SiO2 (P6_222), +0.5% uniaxial deformation along [0001]; PBE (remark: doubtful); lowest q = 0 optical phonon frequency ν_opt (minus sign if imaginary): -54.70 cm⁻¹
K2MgO2 (Immm), keeping the K2PdO2 lattice; PBEsol; lowest q = 0 optical phonon frequency ν_opt (minus sign if imaginary): 78.29 cm⁻¹
AlZn (Pmma); vdW-DF-cx; mean density of states in a window of roughly ±0.2 eV centred on EF: 0.383 states/eV per atom
GeBi2Te4 (R-3m), ε_biax = -2% in the (0001) plane; rVV10; V/N: 33.3 Å³ per atom; vs measured: unstrained GeBi2Te4 (R-3m): volume = 29.61 Å³/atom (diffraction)
HfSi4C5 (I-4m2); PBEsol; crystal density: 5.142 g/cm3; nearest-neighbor distance averaged over all atoms: 1.923 Å; lattice parameter a: 3.161 Å; ⟨d⟩ from the Hf site to its 4 NNs: 2.114 Å
Na2HCl (R-3m); PBEsol+D3(BJ); directional harmonic mean hole mass ⟨1/mh*⟩⁻¹: 1.924 mₑ; shear modulus (VRH average): 16.63 GPa; aggregate Young's modulus Y (VRH): 41.26 GPa; elastic constant C11: 44.82 GPa; elastic constant C12: 17.43 GPa
rock-salt AgCl; WC+SOC; directional harmonic mean hole mass ⟨1/mh*⟩⁻¹: 0.684 mₑ
ordered SrHf0.5Ti0.5O3 (P4/mmm), at a pressure of 4 GPa; PBE; V/N: 12.9 Å³ per atom
Sr2AlTaO6 (R-3); PBEsol; lowest q = 0 optical phonon frequency ν_opt (minus sign if imaginary): -39.53 cm⁻¹; ε∞ (isotropic average): 4.405; n_avg (long-wavelength limit, mean over directions): 2.099; double refraction (ne − no): 0.000
WSSe, ultrathin sheet, +3% in-plane biaxial strain; PBEsol; calculated E_gap: 1.24 eV
ordered ZnSn0.5Si0.5O3 (R3); r2SCAN (remark: doubtful); directional harmonic mean hole mass ⟨1/mh*⟩⁻¹: 2.110 mₑ
WS2 (P63/mmc), +1.2% biaxial strain in the (0001) plane; GFN1-xTB (tight binding); E_strain: 3.559 meV/atom; average in-plane normal stress (+ tensile, − compressive): 2.729 GPa
GaBNP (P-6m2); r2SCAN+D3(BJ); heat of formation: -0.15 eV per atom
ordered PtGe0.5Si0.5 (P2_1/m); AM05; V/N: 15.6 Å³ per atom
Ag7Cu5Sn3Sb (Pmm2); LDA; mean density of states in a window of roughly ±0.4 eV centred on EF: 0.265 states/eV per atom
NiFe (C2/m), -0.75% biaxial strain in the (100) plane; LDA; mean density of states in a window of roughly ±0.2 eV centred on EF: 0.898 states/eV per atom; mean Fermi speed: 2.927 10⁵ m/s; electron spin polarization in an energy window around EF: -61.39 %; highest spin magnetic moment among all atomic sites: 2.610 Bohr magnetons; vs measured: unstrained Fe0.5Ni0.5 (alloy, Fm-3m): ordered moment = 2.54 μB (single crystal, for Fe, 300 K, disordered, neutron scattering)
InBi (F-43m); LDA; DOS at the Fermi level: 0.086 states/eV per atom
HgTe (P3221); WC; V/N: 29.9 Å³ per atom; vs measured: HgTe (F-43m): volume = 33.70 Å³/atom (diffraction)
ordered Sc2Se0.5Te2.5 (Cm); rVV10; V/N: 29.4 Å³ per atom
PbCdI4 (P3m1), ε_biax = +1.2% in the (0001) plane; LDA; V/N: 37.0 Å³ per atom
ordered GeHf0.5Ti0.5O3 (I4mm); PBEsol (remark: without LO-TO splitting); highest Γ-point phonon frequency: 851 cm⁻¹
BAs, sheet; PBE (remark: without LO-TO splitting); highest Γ-point phonon frequency: 815 cm⁻¹
Cs2Pt3S2Se2 (Fmm2); PBE (remark: doubtful); effective mass of electrons: 1.06 mₑ
SnSe2, sheet, +1.2% biaxial strain in its plane; PBE (remark: without LO-TO splitting); highest Γ-point phonon frequency: 244 cm⁻¹